Calculated properties

compound; space group; case; theory; calculated band-gap energy [eV]; measured
Mg₂NbN₃; #15; -; DFT-HSE06; 2.31; -
Hf3Se2S; P4/mmm; -; DFT-r2SCAN; 0.00; -
MnS; #129; -; DFT-HSE06; 2.99; -
Cu₄OsNb₃O₁₂; #148; -; r2SCAN+U; 0.19; -
Ag₄Se; #87; -; r2SCAN+rVV10; 0.00; -
NbMnC; #129; -; DFT-r2SCAN; 0.00; -
Cu₂TcO₃; #12; -; r2SCAN+U; 0.88; -
CsFeO₂; #62; -; DFT-HSE06; 4.77; -
K₃NaAg₄(NO₃)₄F₄; #6; -; DFT-HSE06; 3.49; -
cubic AlP; -; -; r2SCANh; 2.40; band gap = 2.5 eV (sphalerite, 298 K)
Cs2S; P63/mmc; -; DFT-HSE06; 2.95; -
MgB2C6; P-31m; -; DFT-HSE06; 0.00; -
MgMoF₈; #13; -; HSE06+D3; 4.28; -
Zr3MoN5; Cmcm; -; DFT-r2SCAN; 0.00; -
Ir2B; P63/mmc; -; DFT-r2SCAN; 0.00; -
Co₂NiPt; #123; -; DFT-r2SCAN; 0.00; -
MnCoRhSi; #216; -; DFT-r2SCAN; 0.00; -
(H₃O)₂KV₃(HF)₆F₁₈; #148; -; DD-r2SCANH; 9.48; -
Ti₄VN₄; #87; NM calculation; DFT-r2SCAN; 0.00; -
Li₆MnO₄; #62; -; r2SCAN+U; 2.66; -
Ba4CoFeN4; Cm; -; DFT-HSE06; 1.34; -
P₄S₁₀; #9; -; r2SCAN+rVV10; 2.88; -
Nb₃N₅; #62; NM calculation; DFT-r2SCAN; 1.17; -
AlSi; P2/c; -; DFT-r2SCAN; 0.00; -
LaTaON₂; #46; -; r2SCAN+rVV10; 1.66; LaTaON2 (perovskite): optical gap = 2.0 eV (powder, from absorption onset wavelength, diffuse reflectance)
Nb₃Si; #62; NM calculation; DFT-r2SCAN; 0.00; Nb3Si (A15, Pm-3n): band gap = 0 eV (a metal, no gap)
Ta6Co6Al; R-3m; -; DFT-r2SCAN; 0.00; -
Fe₄NiPt₂; #139; -; DFT-r2SCAN; 0.00; -
Cu2Cd2O5; I41/amd; -; DFT-r2SCAN; 0.19; -
TiSnO₄; #65; -; DFT-HSE06; 3.40; -
Ni₂Mo₃O₈; #186; -; DFT-HSE06; 2.75; band gap = 1.7 eV (polar hexagonal A2Mo3O8 (kamiokite type), single crystal, optical transmittance)
NaAgCuAuS₂; #9; -; DFT-HSE06; 2.23; -